Formula	Symmetry	Case	Method	Result	measured
GeBi2Sb2Te7	P-3m1	under uniaxial strain of +1.5% in the [11-20] direction	rev-vdW-DF2	unit-cell edge length a 4.353 Å; cell length c 23.60 Å; ρ 6.914 g/cc; mean distance to the closest neighbouring atom 3.059 Å; shortest Te nearest-neighbour distance 3.010 Å; maximum first-shell Te–neighbour separation r_max 3.260 Å	-
BaSrGa4Te8	C2	-	PBEsol	unit-cell edge length a 10.62 Å; unit cell dimension b 8.285 Å; cell length c 10.62 Å; ρ 5.552 g/cc; mean distance to the closest neighbouring atom 2.759 Å; ∠(a, c) of the conventional cell 102.7 degrees	-
NiAl2	P-3m1	+1.5% biaxial strain in the (0001) plane	r2SCAN	unit-cell edge length a 2.811 Å; cell length c 6.024 Å; ρ 4.537 g/cc; mean distance to the closest neighbouring atom 2.461 Å; shortest Al nearest-neighbour distance 2.461 Å; maximum first-shell Al–neighbour separation r_max 2.461 Å	-
Li3SbNi2O6	C2/m	-	PBE+U	unit-cell edge length a 5.225 Å; unit cell dimension b 9.042 Å; cell length c 5.194 Å; ∠(a, c) of the conventional cell 109.7 degrees	a = 5.183, b = 8.968, c = 5.158 Å (powder, X-ray diffraction, on the paper's own axes)
RbVCl3	P63/mmc	-	PBE	unit-cell edge length a 7.143 Å; cell length c 6.241 Å; ρ 2.924 g/cc; mean distance to the closest neighbouring atom 2.708 Å; shortest Rb nearest-neighbour distance 3.573 Å; maximum first-shell Rb–neighbour separation r_max 3.808 Å	a = 7.051, c = 5.985 Å (diffraction)
Cd4S2SeTe	Cm	-	r2SCAN	unit-cell edge length a 15.96 Å; unit cell dimension b 4.336 Å; cell length c 7.468 Å; ρ 5.232 g/cc; mean distance to the closest neighbouring atom 2.607 Å; ∠(a, c) of the conventional cell 117.7 degrees	-
Lu2Ni12P7	P-6	under biaxial strain of +3% in the (0001) plane	PBEsol	unit-cell edge length a 9.182 Å; cell length c 3.490 Å; ρ 8.282 g/cc; mean distance to the closest neighbouring atom 2.299 Å; shortest Lu nearest-neighbour distance 2.817 Å; maximum first-shell Lu–neighbour separation r_max 3.274 Å	-
Al2PAs	R3m	-	PBEsol	unit-cell edge length a 3.941 Å; cell length c 19.32 Å; ρ 3.064 g/cc; mean distance to the closest neighbouring atom 2.393 Å	-